{"formula": "TiSi2GeO8", "sg": "P-1", "xc": "LDA+U", "direction-averaged hole mass m_h (harmonic mean) [mₑ]": 1.427}
{"formula": "trigonal ordered AlP0.5As0.5", "sg": "No. 156", "case": "on the lattice of Ga2PAs", "xc": "PBEsol", "elastic stiffness coefficient c33 [GPa]": 158.3, "elastic stiffness coefficient c44 [GPa]": 37.39, "Poisson's ratio ν_H in the Hill approximation": 0.282, "longitudinal acoustic velocity (polycrystalline average) [km/s]": 6.720, "speed of sound (shear waves, polycrystal) [km/s]": 3.702, "Debye temperature derived from elastic moduli [K]": 442.9}
{"formula": "hcp Pb", "sg": "P63/mmc", "xc": "LDA", "remark": "doubtful", "⟨v_F⟩ [10⁵ m/s]": 10.68}
{"formula": "tetragonal Pb2TiCrO6", "sg": "No. 123", "xc": "PBE", "V/N [Å³/atom]": 12.1}
{"formula": "zinc-blende germanium carbide", "xc": "PBE", "length of lattice vector a [Å]": 4.606, "density [g/cm3]": 5.755, "mean nearest-neighbour (NN) spacing [Å]": 1.994}
{"formula": "La2Ru3Fe3Si4", "sg": "P2/m", "case": "-1% uniaxial strain along [010]", "xc": "r²SCAN", "near-Fermi-level density of states (DOS, window half-width ≈ 0.4 eV) [states/eV per atom]": 0.565, "spin polarization ratio near the Fermi energy [%]": -35.83, "maximum local spin moment [μB]": 2.014}
{"formula": "tetragonal Na4Mg2CS2", "sg": "No. 123", "xc": "PET-OMat-S (machine-learned potential)", "V/N [Å³/atom]": 20.7}
{"formula": "hexagonal GdAgGe", "sg": "No. 189", "case": "+1.6% biaxial strain in the (0001) plane", "xc": "LDA", "near-Fermi-level density of states (DOS, window half-width ≈ 0.2 eV) [states/eV per atom]": 0.200, "spin polarization ratio near the Fermi energy [%]": -20.76, "maximum local spin moment [μB]": 6.934}
{"formula": "rhombohedral Fe7O8", "sg": "No. 166", "case": "-1.5% uniaxial strain along [0001]", "xc": "LDA", "near-Fermi-level density of states (DOS, window half-width ≈ 0.4 eV) [states/eV per atom]": 0.908, "spin polarization ratio near the Fermi energy [%]": -7.16, "maximum local spin moment [μB]": 3.387}
{"formula": "monoclinic Au2BiSbSe4", "sg": "No. 9", "xc": "r2SCAN+rVV10", "remark": "doubtful: it includes the strain energy of another functional's geometry", "ΔH_f [eV per atom]": -0.13}
{"formula": "HfNb5N6", "sg": "P-6m2", "case": "on the lattice of HfZr5N6", "xc": "PBEsol", "calculated band gap [eV]": 0.00}
{"formula": "orthorhombic MgZn2O3", "sg": "No. 44", "xc": "HSE06@PBE", "calculated band gap [eV]": 3.14, "experiment": "MgZn2O3 (alloy, P63mc): band gap 3.99 eV (film, optical transmission)"}